Calculated properties

At the PET-OMAD-S (machine-learned potential) level, InBP2 (P-4m2) (biaxially strained by +3% in the (001) plane) shows a volume per atom of 18.1 Å^3/atom.
According to DFT (PBEsol), Co2PtNiSi4 (Pm) (biaxially strained by -0.5% in the (001) plane) has a volume per atom of 12.3 Å^3/atom.
According to PET-MAD-S 1.6 (machine-learned potential), YCoGa5 (P4/mmm) (pressurized to 6 GPa) has a volume per atom of 15.9 Å^3/atom.
Experiment gives unstrained BN (F-43m) a volume of 5.91 Å³/atom (diffraction). At the DFT-LDA level, BN (P-6m2) (biaxially strained by -1% in the (0001) plane) shows a volume per atom of 8.5 Å^3/atom.
According to DFT (PBEsol), Au5Sb (R32) has a volume per atom of 18.1 Å^3/atom.
According to SevenNet-l3i5 (machine-learned potential), AgCuIn4 (I422) (biaxially strained by -1% in the (110) plane) has a volume per atom of 21.8 Å^3/atom.
According to r2SCAN meta-GGA, NaScTe2 (I4/mcm) (at 1 GPa) has a volume per atom of 30.5 Å^3/atom.
At the r2SCAN meta-GGA level, ZrSnSe4 (Cmmm) shows a volume per atom of 27.1 Å^3/atom.
At the PET-MAD-S 1.6 (machine-learned potential) level, HfZr2TiO8 (Cm) (pressurized to 8 GPa) shows a volume per atom of 13.0 Å^3/atom.
When unstrained SrMnO3 (P63/mmc) is measured, the volume is 11.64 Å³/atom (diffraction). According to CHGNet 0.3.0 (machine-learned potential), 4H-SrMnO3 (P6_3/mmc) (biaxially strained by -1.5% in the (0001) plane) (remark: not the ground state) has a volume per atom of 12.0 Å^3/atom.
According to DFT-LDA, CdMg6Se2Te5 (R3m) has a volume per atom of 31.0 Å^3/atom.
As measured, Mo (Im-3m) has a volume of 15.57 Å³/atom (diffraction). According to PET-OMAD-S (machine-learned potential), Mo (Fm-3m) has a volume per atom of 15.5 Å^3/atom.